Simulation summary

We ran DFT (r2SCAN) on VNbCN [#12] (pressurized to 12 GPa) and found that its N(E) within ~0.2 eV of EF is 0.350 states/eV per atom.
We ran MS2 on Ag2Al [Pmmn] and found that its N(E) within ~0.2 eV of EF is 0.310 states/eV per atom.
When TaV₂Si₆ [#21] (under biaxial strain of +3% in the (001) plane, other dimensions fixed) is calculated with vdW-DF3-opt2, the N(E) within ~0.2 eV of EF is 0.478 states/eV per atom, the E_strained − E_unstrained is 29.16 meV/atom and the mean in-plane normal stress in the tension-positive convention is 10.78 GPa.
We ran HISS on Cr3Si-type Nb₃Al (pressurized to 3 GPa) and found that its N(E) within ~0.2 eV of EF is 1.212 states/eV per atom.
We ran rSCAN on NbPt [R-3m] and found that its N(E) within ~0.2 eV of EF is 0.745 states/eV per atom.
We ran DFT (LDA) on Fe3Ge [Pm-3m] (-2% uniaxial strain along [001]) and found that its N(E) within ~0.2 eV of EF is 1.169 states/eV per atom, its average vF is 1.828 10⁵ m/s, its near-EF spin polarization is -41.19 %, its largest local magnetic moment (spin contribution) is 1.934 μB, its MAE (positive for easy axis) is -0.036 meV/atom and its volumetric magnetocrystalline anisotropy Kmc (positive for easy axis, negative for easy plane) is -0.518 MJ/m³. When unstrained Fe3Ge (Pm-3m) is measured, the ordered moment is 2.2 μB (for Fe, by magnetisation measurements).
We ran DFT (r2SCAN) on BaPd₃O₄ [#65] and found that its N(E) within ~0.2 eV of EF is 0.530 states/eV per atom.
We ran HISS on YMnFeGe₂ [#119] (under biaxial strain of +1.5% in the (001) plane, other dimensions fixed) and found that its N(E) within ~0.2 eV of EF is 0.327 states/eV per atom, its near-EF spin polarization is -25.28 % and its largest local magnetic moment (spin contribution) is 3.826 μB.
We ran DFT (r2SCAN) on FeRu₆Sb [#123] (using the FeNi₆Sb cell parameters) and found that its N(E) within ~0.2 eV of EF is 0.746 states/eV per atom.
We ran DFT (r2SCAN) on ZnInF₆ [#148] (uniaxial [0001] strain of +2.4%, laterally clamped) and found that its N(E) within ~0.2 eV of EF is 0.948 states/eV per atom, its E_strained − E_unstrained is 1.074 meV/atom and its stress along the uniaxial loading direction (positive for tension) is 1.901 GPa.
We ran DFT (PBEsol) on Fe₃Co₃Ni [#42] and found that its N(E) within ~0.2 eV of EF is 1.044 states/eV per atom, its near-EF spin polarization is -57.98 % and its largest local magnetic moment (spin contribution) is 2.556 μB.
When TaCoRuAl₅ [#25] is calculated with DFT (PBEsol), the N(E) within ~0.2 eV of EF is 0.276 states/eV per atom, the G_VRH is 48.33 GPa, the Young's modulus (Voigt–Reuss–Hill average) is 131.6 GPa, the Poisson's ratio (Hill) is 0.361, the polycrystalline longitudinal sound velocity is 5.642 km/s and the isotropic aggregate VS is 2.628 km/s.